First-principles data

DFT (PBEsol) gives zinc-blende GaBi (uniaxial [001] strain of +1.6%, laterally clamped) an elastic strain energy of 1.473 meV/atom and a σ_uniaxial (tensile > 0) of 0.931 GPa.
DFT (r2SCAN) gives monoclinic SiCO4 (space group P2_1) (remark: doubtful) a hole eff. mass (directional harmonic avg.) of 2.652 m_0.
DFT (PBEsol) predicts that hexagonal NbFeB (space group P-62m) (remark: doubtful) has a net spin moment of 0.00 μB per atom.
DFT (r2SCAN) gives a sheet of HfPtSe4 a valence band maximum below the vacuum level of 5.81 eV.
GW (G₀W₀@PBE) predicts that tetragonal La2GaAlO6 (space group P4/mmm) (P = 7.5 GPa) has a calculated smallest direct gap of 4.929 eV.
DFT (PBE) predicts that rhombohedral Mn3TeO6 (space group R-3) (-2% equibiaxial strain in (0001)) (remark: not the ground state) has an ε_⊥ (normal to the (0001) plane) of 2.189 %.
DFT (PBE) predicts that rutile HfO2 (remark: without LO-TO splitting) has a highest optical phonon frequency at Γ of 767 cm^-1. Experimentally, HfO2 (P21/c) has a highest zone-centre phonon of 773 cm⁻¹ (Raman scattering).
DFT (PBE) gives CoNb2O6 (space group P42/mnm) a conduction-band effective mass of 2.84 m_0.
MACE-MPA-0 (machine-learned potential) predicts that hexagonal ZnIn2GeO6 (space group P-6m2) has a Hill-averaged shear modulus G_H of 40.02 GPa, a Hill-averaged Young's modulus of 107.4 GPa, a C11 of 213.4 GPa, a C12 of 140.6 GPa, a C13 of 92.12 GPa and a C33 of 96.81 GPa.
DFT (PBEsol) gives orthorhombic Ti2GeO (space group Cmmm) a density ρ of 5.450 g/cm3, an average nearest-neighbor distance of 2.152 Å, a lattice constant a of 5.458 Å, a lattice constant b of 7.313 Å, a c lattice constant of 2.814 Å and a mean bond length between the Ge site and its 8 nearest neighbours of 2.718 Å.
DFT-LDA predicts that orthorhombic MoSiO4 (space group Cmmm) has a net spin moment of 0.00 μB per atom.
DFT (PBE) gives cubic perovskite KNbO3 a lowest zone-center optical phonon frequency (negative if imaginary) of -239.2 cm^-1, a mean clamped-ion dielectric constant of 6.545, an orientationally averaged refractive index in the long-wavelength limit of 2.558 and an optical birefringence (extraordinary minus ordinary) of 0.000. Measurements on it find an electronic permittivity of 4.69. Measurements on KNbO3 (Amm2) find a refractive index of 2.3 and a size of the birefringence of 0.1478 (single crystal).